Simulation summary

| crystal | symmetry | system | theory | volume [Å³/atom] | experiment |
|---|---|---|---|---|---|
| baddeleyite-type TaNO | - | at a pressure of 10 GPa | SevenNet-0 (machine-learned potential) | 10.5 | TaNO (P21/c) at ambient pressure: volume = 10.66 Å³/atom (diffraction) |
| monoclinic ordered AgCNTe₀.₇₅S₀.₂₅ | Pm | - | DFT (PBEsol) | 24.0 | - |